Simulation summary

Mg2AuCu3 (R-3m) by hybrid DFT (HSE06) (remark: without LO-TO splitting) -> highest phonon wavenumber at q = 0 (without LO–TO splitting) 282 cm^-1
monoclinic Nb2O5 (C2/m, no. 12), +1.6% uniaxial strain along [100] by SOGGA11 (remark: doubtful: it relaxed to a cell whose proportions differ from the given one's by over 8%; without LO-TO splitting) -> highest phonon wavenumber at q = 0 (without LO–TO splitting) 941 cm^-1; vs experimental value: unstrained Nb2O5 (N, C2/m): highest zone-centre phonon 995 cm⁻¹ (298 K)
hexagonal ZnTe (P6422, no. 181), +1.2% biaxial strain in the (11-20) plane by hybrid DFT (HSE06) (remark: without LO-TO splitting) -> highest phonon wavenumber at q = 0 (without LO–TO splitting) 184 cm^-1; vs experimental value: unstrained ZnTe (zinc blende, F-43m): highest zone-centre phonon 177 cm⁻¹ (single crystal, 300 K, off-resonance Raman)
AuPd2In (P4/mmm) by DFT (PBEsol) (remark: without LO-TO splitting) -> highest phonon wavenumber at q = 0 (without LO–TO splitting) 187 cm^-1
ZrTiZn2Cu2In2 (P-4m2) by SevenNet-0 (machine-learned potential) (remark: doubtful: it relaxed to a cell whose proportions differ from the given one's by over 8%; without LO-TO splitting) -> highest phonon wavenumber at q = 0 (without LO–TO splitting) 214 cm^-1
cubic NbRuCuAl (F-43m, no. 216) by PET-OMAD-S (machine-learned potential) (remark: without LO-TO splitting) -> highest phonon wavenumber at q = 0 (without LO–TO splitting) 282 cm^-1
tetragonal Ca2HgNBi (P4/mmm, no. 123) by hybrid DFT (HSE06) (remark: without LO-TO splitting) -> highest phonon wavenumber at q = 0 (without LO–TO splitting) 391 cm^-1
Ti3MgN2 (P63/mmc) by DFT (PBEsol) (remark: without LO-TO splitting) -> highest phonon wavenumber at q = 0 (without LO–TO splitting) 599 cm^-1